Computed values

MS2 run on CsCl-type PdBe finished: V/N = 11 Å3/atom [experiment: volume = 11.13 Å³/atom (diffraction)]
DFT-r2SCAN run on SrCd4 (I4/mmm) finished: frequency of the lowest Γ-point optical mode (negative values denote imaginary frequencies) = 48.94 cm⁻¹
PBE+D3 run on zinc blende ZnO (remark: without LO-TO splitting) finished: maximum zone-center phonon frequency (no LO-TO splitting) = 399 cm⁻¹ [experiment: ZnO (P63mc): highest zone-centre phonon = 551.7 cm⁻¹ (single crystal, 10 K, inelastic neutron scattering)]
DFT-HSE06 run on tetragonal PbTiO3 (P4mm) finished: calculated Eg (direct) = 3.694 eV